hexagonal NbB2, biaxial ε_∥ = -0.8%, (10-10) plane | MS2 | volume 9 Å³/atom
Ba2Ag2S2Se (C2/m, no. 12), biaxial ε_∥ = +3%, (001) plane | DFT-HSE06 | computed band gap 2.0 eV
ZrSSe (P3m1, no. 156), at p = 3 GPa | PET-OMat-S+D3(BJ) (machine-learned potential) | volume 22 Å³/atom
chalcopyrite ZnSiSb2, biaxial ε_∥ = +1%, (100) plane | DFT-r2SCAN | computed smallest direct gap 0.863 eV
Nb2WMoC4 (P3m1, no. 156) | DFT-r2SCAN | energy of formation -0.2 eV/atom
HfZrTiSe6 (P312, no. 149) | BEEF-vdW | lowest optical phonon at the zone centre (negative if imaginary) 52.81 cm⁻¹
CaTiSb2 (R3m, no. 160) | DFT-PBEsol | lowest optical phonon at the zone centre (negative if imaginary) 112.3 cm⁻¹
MnCu4In (F-43m, no. 216), +2% uniaxial strain parallel to [110] | SCAN+rVV10 | density of states within about 0.2 eV of the Fermi level 0.312 states/eV per atom | spin polarisation near the Fermi level 27.04 % | largest spin moment on one atom 4.166 μB; vs experimental value: unstrained MnCu4In (P63mc): ordered moment 4.5 μB (for Mn, at 22 K, by neutron diffraction)
ScIn3N4 (P-43m, no. 215) | MACE-MPA-0 (machine-learned potential) | lowest optical phonon at the zone centre (negative if imaginary) 111.4 cm⁻¹
SrZn2AgGa (I4mm, no. 107) | r²SCAN+SOC (remark: doubtful: it includes the strain energy of another functional's geometry) | energy of formation -0.3 eV/atom
YPd5Ge (P4/mmm) | DFT-r2SCAN | density of states within about 0.2 eV of the Fermi level 0.149 states/eV per atom
VNbMoP3 (R3, no. 146), biaxial ε_∥ = -1.6%, (0001) plane | DFT-r2SCAN | strain normal to the (0001) plane 1.220 %
Sn4PbS2Se3 (Imm2, no. 44) | DFT-PBEsol (remark: without LO-TO splitting) | top optical phonon 192 cm-1
PN2F5 (P1, no. 1) | HSE06+D3(BJ) | volume 17 Å³/atom
LiCuAl2Te4 (I-4, no. 82) | PET-MAD-S 1.6 (machine-learned potential) | bulk modulus 40 GPa
Zr3FeRh2 (P4/mmm, no. 123) | WC | net moment 0.1 μB/atom
Ca3GeO (Imma, no. 74) | MACE-MPA-0 (machine-learned potential) (remark: without LO-TO splitting) | top optical phonon 337 cm-1
Zn5S3SeTe (R3m, no. 160) | r²SCAN+D3(BJ)-ATM | computed smallest direct gap 0.780 eV
InSiTe3 (P-31m, no. 162), +2.4% biaxial strain in (0001), no Poisson relaxation | r²SCAN+D3(BJ) | energy relative to the unstrained cell 11.54 meV/atom | mean in-plane stress, positive in tension 2.325 GPa
CsZnTlF4 (I4mm, no. 107), +2% uniaxial strain parallel to [001] | DFT-PBEsol (remark: without LO-TO splitting) | top optical phonon 381 cm-1
Ag4Al3 (Immm, no. 71), biaxial ε_∥ = +2%, (001) plane | BEEF-vdW | volume 18 Å³/atom
BaSr2Zn3O6 (C2), at 1.5 GPa | rigid-ion Morse (force field) | volume 16 Å³/atom
BaCaAg2Te2F2 (P4mm, no. 99), at p = 3 GPa | DFT-r2SCAN | static permittivity 13
BiSb3P4S4 (P1, no. 1) | rVV10 | hole mass (harmonic mean over directions) 0.366 m_e | shear modulus (Hill average) 12.02 GPa | Young's modulus (Hill average) 30.34 GPa | highest zone-centre vibration of the computed cell 433.2 cm⁻¹ | Poisson's ratio (Hill average) 0.262